Compound	Symmetry	System	Method	Remark	Result	measured
HfSnO4	P21/c	-	PBEsol	-	lattice constant a 5.780 Å; lattice constant b 4.790 Å; lattice constant c 5.762 Å; density 8.123 g/cm³; mean distance to the nearest neighbour 2.065 Å; β of the conventional cell 112.2 °	-
Mo2Te3S	-	sheet	HSE06@PBE	doubtful	ionization potential 4.88 eV	-
RhCu	Pmma	-1.2% uniaxial strain along [010]	MACE-MPA-0 (machine-learned potential)	-	volume 13.2 Å³ per atom	-
Ba3ZnP2S	P4/mmm	at 1 GPa	PBE0	-	computed smallest direct gap 2.111 eV	-
CoNi7Si4	P-3m1, no. 164	at 5 GPa	PBE	-	lattice constant a 3.877 Å; lattice constant c 9.873 Å; density 7.521 g/cm³; mean distance to the nearest neighbour 2.316 Å	-
Co2CuAl	P4/mmm, no. 123	-	PET-OMat-S (machine-learned potential)	-	energy of formation -0.12 eV per atom	-
TiIr3Si3Ge	Pm, no. 6	-	PBE	-	mean distance from the Ir site to its first shell of neighbours 2.628 Å	-
K3Ta2NbO9	P4/mmm, no. 123	+2% biaxial strain in the (110) plane	HSE06@PBE	-	computed band gap 3.41 eV	-
strontium titanium oxide	R3m, no. 160	-	GW (G0W0@PBE)	-	computed band gap 3.67 eV	SrTiO3 (cubic perovskite): band gap = 3.3 eV (stated as direct at zone centre)
Mg2SnSiO6	R3, no. 146	+3% biaxial strain in the (0001) plane	PBE	-	lattice constant a 5.239 Å; lattice constant c 13.58 Å; density 4.499 g/cm³; mean distance to the nearest neighbour 1.925 Å; shortest distance from O to its first shell of neighbours 1.817 Å; longest distance from O to its first shell of neighbours 2.186 Å	-
MgCdZn2S4	Amm2	-	PBEsol	-	bulk modulus 68 GPa	-
MnCoNiF6	P4_2nm, no. 102	-	r2SCAN	-	net moment 0.00 μB per atom	-
rutile hafnium dioxide	-	-	PBEsol	-	volume 12.5 Å³ per atom	HfO2 (P21/c): volume = 11.53 Å³/atom (diffraction)
Mo4PtNi3	P4/mmm	-	PET-OMat-S (machine-learned potential)	-	volume 13.7 Å³ per atom	-
L10-ordered MnGa	-	+1.5% biaxial strain in the (001) plane	PBE	-	computed band gap 0.00 eV	-
tungsten(IV) sulfide	P6_3/mmc, no. 194	+1.2% biaxial strain in the (0001) plane	optB86b-vdW	-	volume 18.3 Å³ per atom	unstrained WS2 (P63/mmc): volume = 17.68 Å³/atom (diffraction)
TaPbSe2	P-6m2, no. 187	-3% uniaxial strain along [11-20]	PBE	-	volume 24.5 Å³ per atom	unstrained TaPbSe2 (P-6m2): volume = 23.96 Å³/atom (diffraction)
YGaN2	P-4m2, no. 115	-	PBE	-	computed smallest direct gap 1.819 eV	-
PaBr4	I41/amd	-	PBEsol	-	net moment 0.20 μB per atom	-
BiAs3Se2Te4	Imm2, no. 44	-	PET-OMAD-S (machine-learned potential)	-	energy of formation 0.00 eV per atom	-
PbBr2	P42/mnm	-	PBEsol	-	hole mass (harmonic mean over directions) 1.033 m_e	-
CuSiSb2	P4/mmm	-	PBEsol	-	energy of formation 0.38 eV per atom	-
SnGe3Si8	P3m1, no. 156	+2.4% biaxial strain in the (0001) plane	PBEsol	-	lattice constant a 4.024 Å; lattice constant c 19.38 Å; density 3.430 g/cm³; mean distance to the nearest neighbour 2.416 Å; shortest distance from Si to its first shell of neighbours 2.361 Å; longest distance from Si to its first shell of neighbours 2.599 Å	-
W2Se3S	Cm	+2.4% biaxial strain in the (001) plane	rev-vdW-DF2	-	energy relative to the unstrained cell 15.39 meV/atom; mean in-plane stress, positive in tension 5.184 GPa	-
Cd3MgZn2O6	P31m, no. 157	-0.5% uniaxial strain along [11-20]	MACE-MPA-0 (machine-learned potential)	-	energy relative to the unstrained cell 0.092 meV/atom; uniaxial stress, positive in tension -0.407 GPa	-
HfSi2Ge3	Cm, no. 8	-	PBE	-	density of states within about 0.4 eV of the Fermi level 0.308 states/eV per atom	-
MgCd2PAs	P3m1, no. 156	-	LDA	-	shear modulus (Hill average) 25.73 GPa; Young's modulus (Hill average) 68.71 GPa; elastic constant C11 110.6 GPa; elastic constant C12 65.01 GPa; elastic constant C13 41.20 GPa; elastic constant C33 112.1 GPa	-
InLiO	C2/m, no. 12	at 2 GPa	r2SCAN	-	volume 15.8 Å³ per atom	-
YSc2In2N5	R3m, no. 160	R3m order with 12% unlike pairs	PBEsol	-	mean electron mass 0.50 electron masses	-
Cu2SeBr2	Pmmm, no. 47	-	rev-vdW-DF2	-	volume 26.2 Å³ per atom	-
Pd4GeSi3	P2_1, no. 4	-	PBEsol	-	density of states within about 0.4 eV of the Fermi level 0.308 states/eV per atom	-
monoclinic elemental selenium	P2_1/c, no. 14	-	r²SCAN+D3(BJ)	-	lattice constant a 9.305 Å; lattice constant b 8.128 Å; lattice constant c 12.91 Å; density 4.304 g/cm³; mean distance to the nearest neighbour 2.338 Å; β of the conventional cell 92.78 °	a = 9.041, b = 8.969, c = 14.517 Å (single crystal, 150 K, single-crystal X-ray diffraction, on the paper's own axes), density = 4.8 g/cm³ (β)